Relaxed structures from a DFT study of Cl on F's site in AlF3 (R-3c)

They can include metastable forms and reference structures, such as a clean host or a free molecule. Learned potentials proposed many of the starting structures, and made any amorphous part.

A periodic cell (Al16ClF47, charge +3, atomic moments summing to 0.9 μB), relaxed in r2SCAN with forces of up to 0.23 eV/Å left:
64
Lattice="-4.884 -8.4593 0 -9.768 0 0 -4.884 -2.8198 -8.323" pbc="T T T"
Al -14.65 -11.228 -8.318
F -11.083 -8.221 -7.37
F -16.027 -8.127 -7.359
F -11.517 -5.791 -7.399
F -13.563 -4.017 -7.352
F -14.169 -9.882 -7.28
F -6.967 -5.646 -7.338
F -8.78 -3.873 -7.32
F -8.703 -7.495 -7.248
F -13.534 -7.39 -7.219
F -11.235 -3.163 -7.203
F -6.242 -3.23 -7.249
F -9.197 -10.185 -6.789
Al -12.051 -4.512 -6.43
Al -14.644 -8.495 -6.302
Al -7.397 -4.251 -6.28
Al -9.791 -8.3 -6.148
F -13.235 -5.359 -5.351
F -15.785 -9.592 -5.293
F -8.427 -5.28 -5.26
F -10.839 -9.365 -5.161
F -13.305 -8.822 -5.153
F -15.16 -7.168 -5.207
F -10.274 -6.931 -5.2
F -5.957 -4.732 -5.242
F -7.66 -2.82 -5.201
Cl -4.336 -2.819 -5.2
F -10.904 -4.506 -5.112
F -8.352 -8.736 -5.045
Al -14.679 -5.802 -4.257
Al -12.28 -9.847 -4.125
Al -9.762 -5.604 -4.104
Al -7.164 -9.584 -3.974
F -4.312 -3.914 -3.615
F -8.649 -6.707 -3.187
F -13.593 -6.603 -3.151
F -11.227 -2.473 -3.206
F -6.243 -2.411 -3.151
F -11.854 -8.453 -3.065
F -9.285 -4.216 -3.128
F -8.773 -1.766 -3.078
F -3.796 -1.622 -3.057
F -6.631 -8.306 -3.004
F -11.141 -5.975 -3.047
F -6.207 -5.876 -3.038
Al -9.763 -2.871 -2.085
Al -12.203 -7.026 -2.049
Al -7.292 -6.968 -2.021
Al -4.929 -2.695 -1.989
F -5.887 -3.961 -1.199
F -8.334 -8.124 -1.091
F -10.82 -3.912 -1.118
F -3.503 -3.204 -1.104
F -10.271 -1.455 -1.097
F -13.274 -8.064 -0.973
F -10.814 -7.369 -0.975
F -12.694 -5.638 -1.041
F -7.843 -5.639 -1.04
F -8.339 -3.157 -0.985
F -5.387 -1.363 -0.983
F -5.894 -7.317 -0.873
Al -7.292 -4.311 -0.059
Al -9.814 -0.123 -0.089
Al -12.201 -4.251 -0.033

A periodic cell (Al16ClF47, charge +3, atomic moments summing to 0.9 μB), relaxed in r2SCAN with forces of up to 0.24 eV/Å left:
64
Lattice="-4.884 -8.4593 0 -9.768 0 0 -4.884 -2.8198 -8.323" pbc="T T T"
Al -7.321 -7.032 -8.31
F -11.256 -8.215 -7.352
F -11.553 -5.765 -7.402
F -14.281 -9.846 -7.306
F -13.576 -7.281 -7.252
F -6.975 -5.62 -7.285
F -8.797 -3.826 -7.254
F -6.313 -3.191 -7.275
F -9.416 -9.921 -7.197
F -16.027 -8.034 -7.207
F -8.759 -7.46 -7.224
F -13.587 -3.995 -7.179
F -11.246 -3.199 -7.191
Cl -17.174 -10.356 -6.657
Al -12.265 -4.75 -6.273
Al -14.556 -8.377 -6.248
Al -9.914 -8.377 -6.241
Al -7.348 -4.24 -6.203
F -8.213 -8.984 -5.285
F -13.197 -8.811 -5.21
F -10.257 -7.002 -5.207
F -8.441 -5.273 -5.221
F -5.895 -4.642 -5.219
F -7.704 -2.817 -5.18
F -15.637 -9.613 -5.133
F -10.747 -9.472 -5.141
F -15.1 -7.125 -5.087
F -13.244 -5.519 -5.141
F -10.958 -4.525 -5.147
Al -4.946 -5.666 -4.083
Al -9.786 -5.643 -4.104
Al -7.332 -1.419 -4.121
Al -7.191 -9.694 -3.859
F -8.733 -6.778 -3.169
F -4.404 -4.179 -3.217
F -3.814 -1.716 -3.15
F -11.857 -8.463 -3.07
F -6.688 -8.294 -3.081
F -11.2 -5.996 -3.064
F -6.379 -5.825 -3.061
F -9.332 -4.258 -3.1
F -11.224 -2.548 -3.135
F -6.29 -2.455 -3.094
F -8.795 -1.769 -3.122
F -13.719 -6.695 -2.983
Al -7.305 -6.942 -2.069
Al -9.74 -2.87 -2.065
Al -4.875 -2.852 -2.089
Al -12.234 -7.058 -2.041
F -8.199 -8.168 -1.119
F -5.879 -4.002 -1.127
F -3.456 -3.197 -1.058
F -10.232 -1.437 -1.071
F -10.78 -7.46 -0.989
F -5.886 -7.298 -0.987
F -7.922 -5.659 -1.035
F -10.762 -3.904 -1.023
F -8.298 -3.125 -1.027
F -5.259 -1.428 -1.003
F -13.223 -8.151 -0.898
F -12.592 -5.693 -0.929
Al -9.58 -8.432 -0.122
Al -7.314 -4.296 -0.112
Al -0.105 -0.061 -0.06
